{"formula": "ZrTe2", "sg": "P-3m1", "case": "+2% biaxial strain in the (0001) plane", "xc": "PBE+D3(BJ)", "remark": "without LO-TO splitting", "ω_max(Γ) [cm⁻¹]": 219}
{"formula": "MgZn3O4", "sg": "P3m1", "case": "+1.2% biaxial strain in the (11-20) plane", "xc": "DFT-PBEsol", "remark": "without LO-TO splitting", "ω_max(Γ) [cm⁻¹]": 577}
{"formula": "MgSnO2", "sg": "P4mm", "case": "at 2 GPa", "xc": "r2SCAN+D3(BJ)", "cell volume per atom [Å³/atom]": 16.0}
{"formula": "Ag4FCl3", "sg": "P4/mmm", "case": "+1% biaxial strain in the (110) plane, other dimensions held", "xc": "DFT-PBEsol", "theoretical smallest direct gap [eV]": 1.866}
{"formula": "Sn5C3", "sg": "P-43m", "xc": "DFT-r2SCAN", "DOS within ~0.2 eV of EF [states/eV per atom]": 0.170, "shear modulus (VRH average) [GPa]": 42.29, "E_VRH [GPa]": 109.7, "elastic stiffness constant C11 [GPa]": 133.7, "elastic stiffness constant C12 [GPa]": 68.37, "elastic stiffness constant C44 [GPa]": 50.29}
{"formula": "Pb3Sn", "sg": "C2/m", "xc": "WC", "remark": "without LO-TO splitting", "ω_max(Γ) [cm⁻¹]": 99}
{"formula": "HfSi5N8", "sg": "Pm", "xc": "DFT-r2SCAN", "hole eff. mass (directional harmonic avg.) [m0]": 1.194}
{"formula": "FePtNi2", "sg": "Pmm2", "case": "-4.5% biaxial strain in the (001) plane, other dimensions held", "xc": "SevenNet-0 (machine-learned potential)", "strain energy per atom [meV per atom]": 70.87, "average in-plane normal stress (+ tensile, − compressive) [GPa]": -22.65}
{"formula": "delta-niobium nitride", "xc": "DFT-r2SCAN", "DOS within ~0.2 eV of EF [states/eV per atom]": 0.504, "shear modulus (VRH average) [GPa]": 114.9, "E_VRH [GPa]": 308.1, "elastic stiffness constant C11 [GPa]": 648.5, "elastic stiffness constant C12 [GPa]": 157.2, "elastic stiffness constant C44 [GPa]": 65.29, "experiment": "shear modulus 165 GPa (Voigt average of elastic constants measured by neutron scattering), Young's modulus 400 GPa (sound velocity), C11 608 GPa (295 K, neutron scattering), C12 134 GPa (295 K, neutron scattering), C44 117 GPa (295 K, neutron scattering)"}
{"formula": "Na2WMn3O8", "sg": "C2/c", "xc": "PBE+U", "cell volume per atom [Å³/atom]": 13.1}
{"formula": "SnSi2CGe2", "sg": "Imm2", "xc": "PW91", "DOS within ~0.2 eV of EF [states/eV per atom]": 0.233}
{"formula": "Zr6TiGeO16", "sg": "C2", "xc": "rigid-ion Morse (force field)", "remark": "without LO-TO splitting", "ω_max(Γ) [cm⁻¹]": 912}
{"formula": "In3AlN4", "sg": "Pc", "case": "-1% biaxial strain in the (001) plane", "xc": "GFN1-xTB (tight binding)", "cell volume per atom [Å³/atom]": 15.8}
{"formula": "Ni2STe", "sg": "R3m", "case": "-2.4% biaxial strain in the (0001) plane", "xc": "DFT (LDA)", "DOS within ~0.2 eV of EF [states/eV per atom]": 0.550, "average Fermi velocity [10⁵ m/s]": 5.451, "strain energy per atom [meV per atom]": 11.36, "average in-plane normal stress (+ tensile, − compressive) [GPa]": -4.526}
{"formula": "Sr2RuNbO6", "sg": "P4/mmm", "case": "-4.5% biaxial strain in the (001) plane", "xc": "DFT-PBE", "remark": "doubtful", "net magnetization [μB/atom]": 0.06}
{"formula": "Eu2SeTe", "sg": "R-3m", "xc": "DFT-PBE", "formation energy [eV/atom]": -1.86}
{"formula": "PtTe2", "case": "sheet", "xc": "revPBE", "ionisation energy [eV]": 4.72}
{"formula": "SrPbBr4", "sg": "P4/nmm", "xc": "rev-vdW-DF2", "theoretical energy gap [eV]": 2.41}
{"formula": "InScAl2N4", "sg": "P3m1", "case": "on the lattice of InGaAl2N4", "xc": "DFT-r2SCAN", "theoretical smallest direct gap [eV]": 2.115}
{"formula": "SrCaHf2O6", "sg": "Fm-3m", "xc": "DFT-PBE", "cell volume per atom [Å³/atom]": 14.0}
{"formula": "zirconium carbide", "sg": "Fm-3m", "case": "on the lattice of TiC", "xc": "DFT-PBE", "DOS within ~0.2 eV of EF [states/eV per atom]": 0.124}
{"formula": "boron antimonide", "case": "ultrathin sheet, +1% biaxial strain in its plane", "xc": "SevenNet-0 (machine-learned potential)", "remark": "without LO-TO splitting", "ω_max(Γ) [cm⁻¹]": 448}
{"formula": "Ti2TaVSi4", "sg": "Pmmm", "case": "+1.5% uniaxial strain along [010], other dimensions held", "xc": "MS2", "DOS within ~0.2 eV of EF [states/eV per atom]": 0.492}
{"formula": "B20 nickel monosilicide", "sg": "P213", "case": "+3.6% uniaxial strain along [111]", "xc": "DFT-PBEsol", "DOS within ~0.2 eV of EF [states/eV per atom]": 0.360, "strain energy per atom [meV per atom]": 8.358, "uniaxial stress σ (positive in tension) [GPa]": 6.553}